Crystal; Symmetry; System; experiment; Functional; Remark; Result
TiAl₂ intermetallic; Cmmm; -; volume = 16.09 Å³/atom (diffraction); optB88-vdW; -; volume 16.0 Å³ per atom
scandium indium nitride Sc₃In₂N₅; I4/mmm; -; -; PET-MAD-S 1.6 (machine-learned potential); -; volume 11.9 Å³ per atom
Mg4Hg4S5Se3; R3m; -; -; PET-OMat-S (machine-learned potential); -; energy of formation -0.73 eV per atom
bunsenite (nickel oxide); -; -; bulk modulus = 205 GPa; rVV10; not the ground state; bulk modulus 172 GPa
3C-aluminum nitride; -; -; band gap = 5.34 eV (zinc blende, indirect); GW (G0W0@PBE); -; theoretical band gap 4.63 eV
γ-silicon nitride; -; -; band gap = 4.8 eV (c (cubic)); HSE06@PBE; -; theoretical band gap 4.74 eV
ScBN2; P3m1; -; -; DFT-PBEsol; without LO-TO splitting; top optical phonon 1064 cm⁻¹
NaTiSSe; Pmm2; +3% biaxial strain in the (001) plane, other dimensions held; -; DFT-HSE06; -; net moment 0.25 μB per atom
silver copper iodide AgCuI₂; P3m1; -; -; PET-OMAD-S (machine-learned potential); -; energy of formation -0.26 eV per atom
rock-salt LaP; Fm-3m; -1.2% biaxial strain in the (001) plane; -; DFT-r2SCAN; -; "energy relative to the unstrained cell 5.150 meV/atom; mean in-plane stress, positive in tension -2.427 GPa"
Heusler TaRu2Al; Fm-3m; -; -; WC; -; volume 14.5 Å³ per atom
sillimanite (Al2SiO5); Pnma; +1.6% biaxial strain in the (100) plane, other dimensions held; -; DFT-PBEsol; -; mean electron mass 0.41 electron masses
MgPb intermetallic; Pmma; -1.5% isotropic strain within the (001) plane; -; EAM (force field); doubtful: it relaxed to a cell whose proportions differ from the given one's by over 8%; volume 25.3 Å³ per atom
Ga₄PAs₂Sb; Pm; -1% isotropic strain within the (100) plane; -; DFT-PBEsol; -; volume 23.1 Å³ per atom
RuAl₂ intermetallic; I4/mmm; -; -; DFT-PBE; -; volume 14.1 Å³ per atom
Ca₂HfMnBi₄ intermetallic; P-4m2; -0.75% isotropic strain within the (001) plane; -; DFT-PBEsol; -; volume 26.7 Å³ per atom
Ga₃B₃N₄P₂; P3m1; 3 GPa; -; r2SCAN+rVV10; -; density of states within about 0.4 eV of the Fermi level 0.235 states/eV per atom
LiC; Immm; +2% biaxial strain in the (001) plane, other dimensions held; -; MACE-MPA-0 (machine-learned potential); -; lowest optical phonon at the zone centre (negative if imaginary) 259.4 cm⁻¹
Co; Im-3m; -; saturation moment per atom = 1.41 μB (bcc); LAK; -; net moment 1.98 μB per atom
MgNb2O6; Pbcn; +1.5% shear strain between [100] and [010]; -; DFT-PBEsol; -; "mean distance to the nearest neighbour 1.891 Å; shortest distance from O to its first shell of neighbours 1.805 Å; longest distance from O to its first shell of neighbours 2.314 Å"
lead germanide PbGe₇; Pmm2; -; -; DFT (LDA); -; energy of formation 0.11 eV per atom
rhombohedral barium titanate; -; -; volume = 12.84 Å³/atom (diffraction); DFT-PBEsol; -; volume 12.9 Å³ per atom
wurtzite aluminum antimonide; P6₃mc; -; AlSb (cubic, F-43m): density = 4.26 g/cm³ (298 K); DFT-r2SCAN; -; "density 4.178 g/cm³; mean distance to the nearest neighbour 2.675 Å; lattice constant a 4.359 Å; lattice constant c 7.186 Å; mean distance from the Sb site to its 4 nearest neighbours 2.678 Å"
Sn₂Si₃C₄Ge; R3m; -; -; PET-MAD-S 1.6 (machine-learned potential); doubtful: it includes the strain energy of another functional's geometry; energy of formation 0.26 eV per atom